Calculated properties

| crystal | symmetry | case | experiment | theory | cell volume per atom [A^3/atom] |
|---|---|---|---|---|---|
| tetragonal ordered Cs0.5K0.5NaS | P4mm | - | - | GGA-PBEsol | 28 |
| tetragonal ordered CdSn0.5Si0.5N2 | I-4 | - | - | DFT-LDA | 13 |
| D019 Mg3Y | - | - | - | r2SCAN+SOC | 25 |
| tetragonal Cr4Ir3Rh | I4/mmm | - | - | r²SCAN | 13 |
| monoclinic Cd3STe2 | C2 | - | - | HSE | 28 |
| tetragonal Ag2HgSnSe4 | I-42m | - | Ag2HgSnSe4 (Pmn21): volume 27.13 Å³/atom (diffraction) | SevenNet-l3i5 (machine-learned potential) | 29 |
| Sr2HfSe4 | Pbam | - | - | PET-OMat-S (machine-learned potential) | 29 |
| orthorhombic Ta2WGe2Si4 | C222 | - | - | BEEF-vdW | 15 |
| cubic CuBC4N4 | P-43m | - | - | GGA-PBEsol | 16 |
| cubic Ti3Ga | Pm-3m | - | Ti3Ga (P63/mmc): volume 16.54 Å³/atom (diffraction) | DFT-LDA | 15 |
| tetragonal Mg2YPd2 | I4/mmm | - | - | AM05 | 20 |
| Hf4N2AsTe | P-6m2 | - | - | HSE | 16 |
| tetragonal CaMgPt2Al | I-4m2 | - | - | mBEEF | 19 |
| cubic Nb6RhGa | Pm-3 | - | - | HSE03 | 17 |
| hexagonal Li3Sb | P63/mmc | - | volume 19.88 Å³/atom (diffraction) | BEEF-vdW | 20 |
| monoclinic CuCdAlS3 | Cm | - | - | r²SCAN | 20 |
| Ge2S2SeTe | P3m1 | - | - | rVV10 | 23 |
| orthorhombic Fe9Sn2Si | Immm | - | - | MACE-MPA-0 (machine-learned potential) | 13 |
| cubic Ti6In2N | Fm-3m | - | - | WC | 16 |
| tetragonal ZnIn2Se4 | P-42m | -2% (001) biaxial strain | unstrained ZnIn2Se4 (I-4): volume 26.60 Å³/atom (diffraction) | HISS | 27 |
| α-PbO2 | Pbcn | - | volume 13.49 Å³/atom (diffraction) | HSE | 13 |
| cubic Zn3GaN4 | P-43m | - | - | r²SCAN | 12 |
| tetragonal Zr2AgCu | P4mm | - | - | HSE | 19 |
| tetragonal V5Mo2 | I4/mmm | under 2.5 GPa pressure | - | r²SCAN | 14 |